Computed values

1. C1 Cr1 V2 [Cmcm, orthorhombic]: optB88-vdW (remark: doubtful: it includes the strain energy of another functional's geometry) formation energy -0.2 eV/atom
2. Hf2 Sn1 [I4/mcm, tetragonal]: r2SCAN meta-GGA lattice constant a 6.873 Å, lattice constant c 5.584 Å, density 11.98 g/cm³, mean distance to the nearest neighbour 2.866 Å, mean distance from Sn to its 10 nearest neighbours 2.933 Å
3. Ge1 N1 Sr1 [P4/nmm, tetragonal]: rSCAN calculated band gap 0.0 eV
4. Sc2HfTl [P4/mmm]: DFT (PBEsol) bulk modulus 79 GPa
5. Hf1 N1 Zr1 [P2/m, monoclinic]: DFT (PBEsol) formation energy -1.4 eV/atom
6. ordered Mg0.5Zn1.5CoSn0.5Si0.5 [P3m1, trigonal], 1/1 superlattice: DFT (PBEsol) density of states within about 0.4 eV of the Fermi level 0.418 states/eV per atom
7. ordered CaCd0.5Zn0.5S2 [Pmm2, orthorhombic]: PET-MAD-S 1.6+D3(BJ) (machine-learned potential) volume 26 Å³/atom
8. VPt2Ga [P63/mmc]: HSE03 calculated band gap 0.0 eV
9. SrCaAu2Zn2 [P21/c], 2 + 2 superlattice: HSE06 hybrid DFT volume 23 Å³/atom
10. Pb3 Se2 Sn1 Te2 [Cm, monoclinic]: TM (remark: doubtful) hole mass (harmonic mean over directions) 0.173 m_e
11. C2 Fe1 Y1 [Cc, monoclinic]: r2SCAN meta-GGA calculated band gap 0.0 eV
12. Au2 Cd1 Sc4 Tl1 [P4/mmm, tetragonal], 1/1 superlattice: SevenNet-l3i5 (machine-learned potential) shear modulus (Hill average) 18.52 GPa, Young's modulus (Hill average) 50.98 GPa, elastic constant C11 89.80 GPa, elastic constant C12 60.57 GPa, elastic constant C13 61.45 GPa, elastic constant C33 75.50 GPa
13. Fe1 Hf2 Ir1 [Fm-3m, cubic]: DFT (PBEsol) volume 16 Å³/atom
14. Sb1 Sn1 [Pmma, orthorhombic], 3/3 superlattice: r2SCAN meta-GGA (remark: doubtful: the k-mesh, or the interpolation on it, may be too coarse) lattice constant a 5.961 Å, lattice constant b 18.07 Å, lattice constant c 3.162 Å
15. Co1 Cu2 Ni2 [I4mm, tetragonal]: r2SCAN meta-GGA formation energy 0.1 eV/atom
16. Hf2 Hg1 N1 [P63/mmc, hexagonal]: DFT-LDA formation energy -1.6 eV/atom
17. WC-type MoN [P-6m2]: DFT-LDA volume 10 Å³/atom; vs lab value: MoN (P63mc): volume 10.01 Å³/atom (diffraction)
18. RhPt2AlGa [Cmmm], 1 + 1 superlattice: r2SCAN meta-GGA density 13.41 g/cm³, mean distance to the nearest neighbour 2.555 Å, lattice constant a 2.932 Å, lattice constant b 16.82 Å, lattice constant c 5.927 Å, mean distance from Al to its 13 nearest neighbours 2.722 Å
19. 1T-HfTe2: DFT-LDA density of states within about 0.4 eV of the Fermi level 0.317 states/eV per atom, shear modulus (Hill average) 28.61 GPa, Young's modulus (Hill average) 69.24 GPa, elastic constant C11 90.84 GPa, elastic constant C12 19.69 GPa, elastic constant C13 18.77 GPa
20. Al4 Fe1 Mn1 [P4/mmm, tetragonal]: HSE06 hybrid DFT formation energy 0.0 eV/atom
21. ordered YSn0.5Ge0.5 [C2/m, monoclinic], 2/2 superlattice: DFT (PBEsol) density of states within about 0.4 eV of the Fermi level 0.525 states/eV per atom, shear modulus (Hill average) 47.56 GPa, Young's modulus (Hill average) 118.6 GPa, Poisson's ratio (Hill average) 0.247, longitudinal speed of sound in a polycrystal 4.735 km/s, transverse speed of sound in a polycrystal 2.745 km/s
22. ordered NbSe0.5S0.5 [Pmm2, orthorhombic], 4/4 superlattice: SOGGA density of states within about 0.4 eV of the Fermi level 0.635 states/eV per atom
23. Fe1 Ir1 La2 Pd2 Sb4 [P4mm, tetragonal], 1/1 superlattice: MACE-MPA-0 (machine-learned potential) shear modulus (Hill average) 23.47 GPa, Young's modulus (Hill average) 65.25 GPa, highest zone-centre vibration of the computed cell 230.2 cm⁻¹, Poisson's ratio (Hill average) 0.390, longitudinal speed of sound in a polycrystal 3.757 km/s, transverse speed of sound in a polycrystal 1.594 km/s
24. MnCo2Sn [P4/mmm]: HSE03 net magnetic moment 1.7 μB/atom; vs lab value: MnCo2Sn (L21): saturation moment per atom 1.27 μB (spontaneous magnetisation at 4.2 or 5 K)
25. Al2 Nb1 Pd4 Ti1 [P-6m2, hexagonal], 1/1 superlattice: PET-OMAD-S (machine-learned potential) volume 16 Å³/atom
26. L10 NiFe: MEAM (force field) elastic constant C44 81.33 GPa, Poisson's ratio (Hill average) 0.326, longitudinal speed of sound in a polycrystal 5.761 km/s, transverse speed of sound in a polycrystal 2.930 km/s, elastic Debye temperature 432.9 K; vs lab value: NiFe (alloy, Fm-3m): Debye temperature 419 K (from elastic constants, from low-temperature single-crystal elastic constants)
27. Nb2S3 [P21/m]: TASK (remark: doubtful: the cell's symmetry or starting geometry may have kept it from a lower structure) density of states within about 0.4 eV of the Fermi level 0.426 states/eV per atom
28. CrFePt6 [P4/mmm], 1 + 1 superlattice: DFT (PBEsol) net magnetic moment 0.9 μB/atom
29. Cd2TaN3 [Cmc21]: r2SCAN meta-GGA volume 16 Å³/atom
30. Co2 Li1 Si1 [Fm-3m, cubic]: r²SCAN+rVV10 density of states within about 0.4 eV of the Fermi level 0.534 states/eV per atom
31. Ba2Pt2InSnGe4 [P4mm], 1 + 1 superlattice: HSE06 hybrid DFT volume 23 Å³/atom
32. WNi4 [Immm]: r2SCAN meta-GGA volume 12 Å³/atom; vs lab value: WNi4 (I4/m): volume 11.67 Å³/atom (diffraction)